Simulation summary

* monoclinic ScTi3Be2Si4 in No. 8: GGA-PBEsol V/N 14 Å³ per atom
* La2Ni3Ru3B4 in P6/mmm: r²SCAN V/N 13 Å³ per atom
* tetragonal Sc4TaN5 in No. 87: r²SCAN V/N 11 Å³ per atom
* monoclinic KMgBO3 in No. 12: r2SCAN+rVV10 V/N 14 Å³ per atom; vs measured: KMgBO3 (P213): volume = 13.30 Å³/atom (295 K, diffraction)
* orthorhombic ZnGeAs2 in No. 33: r2SCAN+rVV10 V/N 22 Å³ per atom; vs measured: ZnGeAs2 (I-42d): volume = 22.40 Å³/atom (diffraction)
* tetragonal LuAgTe2 in No. 113: r2SCAN+rVV10 V/N 28 Å³ per atom
* tetragonal ThMn2Si2 in No. 139: r²SCAN V/N 18 Å³ per atom; vs measured: volume = 16.70 Å³/atom (diffraction)
* NaSbP2S6 in Pc: r²SCAN V/N 23 Å³ per atom
* rhombohedral InSnI3 in No. 148: r2SCAN+rVV10 V/N 43 Å³ per atom
* hexagonal ScAlCO in No. 186: PBE0 V/N 12 Å³ per atom; vs measured: ScAlCO (R-3m): volume = 11.55 Å³/atom (293 K, diffraction)
* cubic LiPdZnGe in No. 216: r²SCAN V/N 14 Å³ per atom
* monoclinic AgZnNb3O9 in No. 9: r²SCAN V/N 12 Å³ per atom
* C49 ZrSi2: r²SCAN V/N 17 Å³ per atom; vs measured: volume = 16.79 Å³/atom (diffraction)
* cubic KBaCoH6 in No. 216: r²SCAN V/N 13 Å³ per atom
* ilmenite-type NaMgCl3: GGA-PBEsol V/N 23 Å³ per atom
* Li3CuMnO5 in C2/m: r2SCAN+U V/N 9 Å³ per atom
* monoclinic PdAuTe4 in No. 10: r2SCAN+rVV10 V/N 26 Å³ per atom
* orthorhombic Li2SrMg2P in No. 63: r²SCAN V/N 22 Å³ per atom
* rhombohedral Ga(NH3)H3 in No. 160: HSE06+D3 V/N 10 Å³ per atom
* orthorhombic GeAsP in No. 26: r2SCAN+rVV10 V/N 24 Å³ per atom
* alpha-Na2B4O7 in P-1: r2SCAN+rVV10 V/N 11 Å³ per atom; vs measured: volume = 11.34 Å³/atom (298 K, diffraction)
* antiperovskite Nd3AlN: r2SCAN+rVV10 V/N 25 Å³ per atom
* tetragonal Ba3YbB8S16 in No. 89: r²SCAN V/N 21 Å³ per atom
* monoclinic Tl2ThSnTe4 in No. 12: r2SCAN+rVV10 V/N 36 Å³ per atom
* hexagonal TlTaSe2 in No. 187: r²SCAN V/N 25 Å³ per atom
* cubic Ce5Ru3Al2 in No. 199: r²SCAN V/N 23 Å³ per atom
* hexagonal TmZn5 in No. 191: r²SCAN V/N 16 Å³ per atom
* tetragonal NaLiS in No. 129: r2SCAN+rVV10 V/N 17 Å³ per atom
* cubic Rb2LiFeF6 in No. 225: r2SCAN+U V/N 14 Å³ per atom; vs measured: Rb2LiFeF6 (R-3m): volume = 14.37 Å³/atom (diffraction)
* tetragonal Ti2PdSb3 in No. 115: r²SCAN V/N 20 Å³ per atom
* orthorhombic CsScTi2O6 in No. 44: r²SCAN V/N 15 Å³ per atom
* orthorhombic ZrIrGe in No. 62: r²SCAN V/N 17 Å³ per atom